Rb$_2$TeI$_2$Cl$_4$ in No. 2 by r2SCAN+rVV10 (remark: without LO-TO splitting) => highest phonon wavenumber at q = 0 (without LO–TO splitting) 270 cm⁻¹
lithium hexafluorotantalate in No. 148 by r²SCAN (remark: without LO-TO splitting) => highest phonon wavenumber at q = 0 (without LO–TO splitting) 702 cm⁻¹
Sc(SCN)S in No. 11 by r2SCAN+rVV10 (remark: without LO-TO splitting) => highest phonon wavenumber at q = 0 (without LO–TO splitting) 2020 cm⁻¹
CsWAsO6 in P312 by r²SCAN (remark: without LO-TO splitting) => highest phonon wavenumber at q = 0 (without LO–TO splitting) 808 cm⁻¹
Rb$_3$LuGe$_3$O$_9$ in No. 5 by r²SCAN (remark: without LO-TO splitting) => highest phonon wavenumber at q = 0 (without LO–TO splitting) 875 cm⁻¹
NaSb(PO$_4$)$_2$ in No. 12 by r2SCAN+rVV10 (remark: without LO-TO splitting) => highest phonon wavenumber at q = 0 (without LO–TO splitting) 1308 cm⁻¹
MgNbC$_2$O$_5$ in No. 2 by r2SCAN+rVV10 (remark: without LO-TO splitting) => highest phonon wavenumber at q = 0 (without LO–TO splitting) 1839 cm⁻¹
Bi$_2$SeS$_2$ in No. 164 by r²SCAN (remark: without LO-TO splitting) => highest phonon wavenumber at q = 0 (without LO–TO splitting) 256 cm⁻¹
bismuth telluroiodide in No. 156 by r2SCAN+rVV10 (remark: without LO-TO splitting) => highest phonon wavenumber at q = 0 (without LO–TO splitting) 153 cm⁻¹; vs expt.: highest zone-centre phonon = 150 cm⁻¹ (trigonal layered ambient-pressure phase, single crystal, polarised Raman spectroscopy)
BeHfF$_6$ in No. 1 by r²SCAN (remark: without LO-TO splitting) => highest phonon wavenumber at q = 0 (without LO–TO splitting) 805 cm⁻¹
Ba2SeCl2 in P-4m2 by r2SCAN+rVV10 (remark: without LO-TO splitting) => highest phonon wavenumber at q = 0 (without LO–TO splitting) 181 cm⁻¹
NaGeP in No. 186 by r2SCAN+rVV10 (remark: without LO-TO splitting) => highest phonon wavenumber at q = 0 (without LO–TO splitting) 378 cm⁻¹
barium phosphate in No. 166 by r²SCAN (remark: without LO-TO splitting) => highest phonon wavenumber at q = 0 (without LO–TO splitting) 1044 cm⁻¹; vs expt.: highest zone-centre phonon = 1043 cm⁻¹ (powder, Raman)
BaGeP2S6 in Pc by r2SCAN+rVV10 (remark: without LO-TO splitting) => highest phonon wavenumber at q = 0 (without LO–TO splitting) 634 cm⁻¹
BiInTe3 in R3m by r2SCAN+rVV10 (remark: without LO-TO splitting) => highest phonon wavenumber at q = 0 (without LO–TO splitting) 196 cm⁻¹
RhIrI$_4$Cl$_2$ in No. 5 by r2SCAN+rVV10 (remark: without LO-TO splitting) => highest phonon wavenumber at q = 0 (without LO–TO splitting) 281 cm⁻¹
Rb$_3$GaF$_6$ in No. 225 by r²SCAN (remark: without LO-TO splitting) => highest phonon wavenumber at q = 0 (without LO–TO splitting) 552 cm⁻¹
cesium metaphosphate in No. 14 by HSE06 (remark: without LO-TO splitting) => highest phonon wavenumber at q = 0 (without LO–TO splitting) 1286 cm⁻¹
LiH2PO4 in Pna21 by r²SCAN (remark: without LO-TO splitting) => highest phonon wavenumber at q = 0 (without LO–TO splitting) 3250 cm⁻¹
MgBe2Cl6 in C2/c by r2SCAN+rVV10 (remark: without LO-TO splitting) => highest phonon wavenumber at q = 0 (without LO–TO splitting) 602 cm⁻¹
TbScTa2O8 in P2 by r²SCAN (remark: without LO-TO splitting) => highest phonon wavenumber at q = 0 (without LO–TO splitting) 824 cm⁻¹
CaHfSiO$_5$ in No. 15 by r²SCAN (remark: without LO-TO splitting) => highest phonon wavenumber at q = 0 (without LO–TO splitting) 982 cm⁻¹
sodium permanganate in No. 88 by r²SCAN (remark: without LO-TO splitting) => highest phonon wavenumber at q = 0 (without LO–TO splitting) 1004 cm⁻¹
Be$_2$ThB$_2$O$_7$ in No. 31 by GGA-PBEsol (remark: without LO-TO splitting) => highest phonon wavenumber at q = 0 (without LO–TO splitting) 1158 cm⁻¹
RbCaIrH$_6$ in No. 216 by r²SCAN (remark: without LO-TO splitting) => highest phonon wavenumber at q = 0 (without LO–TO splitting) 2035 cm⁻¹
Cs$_2$Hf(BO$_3$)$_2$ in No. 166 by r2SCAN+rVV10 (remark: without LO-TO splitting) => highest phonon wavenumber at q = 0 (without LO–TO splitting) 1201 cm⁻¹
NaLiSO4 in Pnma by r²SCAN (remark: without LO-TO splitting) => highest phonon wavenumber at q = 0 (without LO–TO splitting) 1186 cm⁻¹
α-lithium aluminate by r²SCAN (remark: without LO-TO splitting) => highest phonon wavenumber at q = 0 (without LO–TO splitting) 731 cm⁻¹
cesium trifluoride in No. 166 by r2SCAN+rVV10 (remark: without LO-TO splitting) => highest phonon wavenumber at q = 0 (without LO–TO splitting) 460 cm⁻¹
Mg$_2$WRe$_2$O$_{12}$ in No. 15 by r²SCAN (remark: without LO-TO splitting) => highest phonon wavenumber at q = 0 (without LO–TO splitting) 1041 cm⁻¹
scandium chromate in No. 198 by r²SCAN (remark: without LO-TO splitting) => highest phonon wavenumber at q = 0 (without LO–TO splitting) 1053 cm⁻¹
rhombohedral silver bismuth selenide in No. 166 by r2SCAN+rVV10 (remark: without LO-TO splitting) => highest phonon wavenumber at q = 0 (without LO–TO splitting) 160 cm⁻¹